ZnCo2Ga (Fm-3m) by MACE-MPA-0 (machine-learned potential) (remark: without LO-TO splitting) => highest phonon wavenumber at q = 0 (without LO–TO splitting) 221 cm-1
GaSc2Al2N5 (C2) by PET-MAD-S 1.6 (machine-learned potential) => isotropic shear modulus μ (Hill approximation) 75.02 GPa, VRH Young's modulus 196.7 GPa, highest phonon frequency at q = 0 for the cell used in the calculation 708.1 cm-1, ΔH_mix relative to GaAl₄N₅ (I-4) and GaSc₄N₅ (I-4) 39.88 meV per atom, Hill-averaged Poisson ratio 0.311, aggregate compressional wave velocity VP 8.393 km/s
Fe10SiGe (C2/m) by SevenNet-l3i5 (machine-learned potential) => compression modulus 182 GPa
Nb₂TiC₃ (Immm) by r2SCAN => ΔHf -0.8 eV per atom
CsKNa₂C₄ (Pmm2) by LDA => mean electronic dielectric constant ε∞ 2.940, orientationally averaged refractive index in the long-wavelength limit 1.715
CdSnAsSb (I2₁2₁2₁) by r2SCAN (remark: without LO-TO splitting) => highest phonon wavenumber at q = 0 (without LO–TO splitting) 206 cm-1
PtPdS₄ (P2₁/c), same cell size and shape as PtPdSe₄ by r2SCAN => density of states N(E) averaged over approximately EF ± 0.4 eV 0.133 states/eV per atom
scheelite-type scandium vanadate by evGW0@r2SCAN => calculated band gap Eg 4.6 eV; vs lab value: ScVO4 (I41/amd): optical gap = 3.49 eV (77 K, lowest band of the luminescence excitation spectrum)
Sb₂Al₂N₃P (P3m1) by r2SCAN+SOC => density of states N(E) averaged over approximately EF ± 0.2 eV 0.328 states/eV per atom
NaLaVO₄ (P4/nmm) by r2SCAN (remark: not the ground state; without LO-TO splitting) => highest phonon wavenumber at q = 0 (without LO–TO splitting) 960 cm-1
GaAl₅SbAs₅ (P3m1) by GFN1-xTB (tight binding) => average volume per atom 23 Å^3/atom
ordered Sn₀.₂₅Ge₀.₇₅ (R3m), -0.5% (0001) biaxial strain by PBEsol+D3 => density of states N(E) averaged over approximately EF ± 0.2 eV 0.063 states/eV per atom